First-principles data

Q: What does r2SCAN+rVV10 give for MnS₂ (manganese disulphide) (space group P3̄m1, trigonal)?
A: The magnetisation μ₀M with spins free to rotate is 0.00 T and the net magnetization per magnetic atom after relaxation of the spin directions is 0.00 μ_B.

Task: estimate the r2SCAN meta-GGA result for SrBiNbO₅ (space group P2₁/c, monoclinic).
Answer: crystallographic density D_x 6.85 g/cm^3 and energy above the convex hull of competing phases 9 meV atom⁻¹

Task: estimate the r2SCAN meta-GGA result for Ti6Mn6Fe3Ga2Si (space group C2/m).
Answer: atomic volume 14 Å³/atom

Task: estimate the r2SCAN meta-GGA result for YBeVO₄ (space group P2₁/m, monoclinic).
Answer: net magnetization 0.0 μB per atom

Q: What does r2SCAN meta-GGA give for NaTi3N4 (space group R-3m)?
A: The bulk elastic modulus is 188 GPa.

Task: estimate the r2SCAN+U+rVV10 result for Mn₇OF₁₈ (space group P1̄, triclinic).
Answer: net magnetization 0.0 μB per atom

Task: estimate the GW (G0W0 from HSE06) result for SiAs₉ (space group C2/m, monoclinic) (start: HSE06).
Answer: calculated band-gap energy 2.6 eV

Q: What does r2SCAN+U+rVV10 give for BiCoGeO₅ (space group P2₁/c, monoclinic)?
A: The site magnetic moment (max.) is 2.95 μ_B, the saturation magnetic polarisation J_s is 0.00 T and the E(lowest non-FM order) − E(FM) is -28 meV per magnetic atom.

Task: estimate the r2SCAN+U result for YCuFeO₄ (space group P2/m, monoclinic).
Answer: atomic volume 12 Å³/atom

Task: estimate the r2SCAN meta-GGA result for tetrataenite (FeNi).
Answer: magnetisation μ_0M computed with the r²SCAN functional 1.84 T

Q: What does r2SCAN meta-GGA give for the (010) surface of Mn5PdPt4 (space group C2/m)?
A: The workfunction is 4.4 eV.

Q: What does r2SCAN meta-GGA give for MnCo₄Ir₂B₅ (space group P3̄m1, trigonal)?
A: The bulk elastic modulus is 247 GPa.

Q: What does r2SCAN+DMFT at 600 K with a fixed double counting give for VMnC (space group P4/mmm, tetragonal) (double counting: fixed, bands: r2scan, kelvin: 600)?
A: The magnetic-ion contribution to the states at the poorer edge of the DMFT gap (0 if there is no gap or a wide band sets it) is 0.00 %.

Task: estimate the r2SCAN+U result for FeSbO₄ (iron(III) antimonate) (space group I4₁md, tetragonal).
Answer: largest altermagnetic band splitting 0.59 eV, mean altermagnetic band splitting 0.126 eV and E(lowest non-altermagnetic order) − E(lowest altermagnetic order) 14.1 meV per magnetic atom

Q: What does r2SCAN+rVV10 give for a (031)-oriented surface of NaYAu₂As₂ (space group Pnnm, orthorhombic)?
A: The γ_surf is 0.8 J/m2.

Measurements on VMoO5 (P4/n) find a band gap of 1.6 eV (photoacoustic spectroscopy).
Q: What does HSE06 hybrid DFT give for VMoO₅ (vanadyl molybdate) (space group Pmn2₁, orthorhombic)?
A: The calculated minimum direct energy gap is 1.75 eV.

Q: What does r2SCAN+U give for Mo₂O₃ (molybdenum sesquioxide) (space group Pbcn, orthorhombic)?
A: The site magnetic moment (max.) is 1.69 μ_B, the saturation magnetic polarisation J_s is 0.00 T and the E(lowest non-FM order) − E(FM) is -155 meV per magnetic atom.

Task: estimate the r2SCAN meta-GGA result for GaGeRuO₆ (space group P4₂nm, tetragonal).
Answer: calculated band-gap energy 0.5 eV

Q: What does r2SCAN meta-GGA give for Al5N4 (space group P3m1)?
A: The formation energy is -1.4 eV per atom.

Q: What does r2SCAN meta-GGA give for Ti₃Mn₄GaH (space group P4/mmm, tetragonal)?
A: The atomic volume is 13 Å³/atom.

Task: estimate the r2SCAN meta-GGA result for ScAlSiO₅ (space group P1̄, triclinic).
Answer: crystallographic density D_x 3.59 g/cm^3, energy above the convex hull of competing phases 49 meV atom⁻¹ and energy of cohesion 6.66 eV per atom

Q: What does r2SCAN+rVV10 give for Ga₂C₂ON₄ (space group P1, triclinic)?
A: The crystallographic density D_x is 2.99 g/cm^3, the energy above the convex hull of competing phases is 97 meV atom⁻¹, the energy of cohesion is 5.36 eV per atom and the D(E_F) is 0.01 per eV per atom.

Task: estimate the HSE06 hybrid DFT result for pyrochlore cadmium pyroantimonate.
Answer: calculated minimum direct energy gap 2.33 eV and calculated band gap including spin-orbit coupling 2.21 eV

Q: What does r2SCAN meta-GGA give for Be₃B₂C (space group Pnma, orthorhombic)?
A: The crystallographic density D_x is 2.49 g/cm^3, the energy above the convex hull of competing phases is 139 meV atom⁻¹ and the energy of cohesion is 5.29 eV per atom.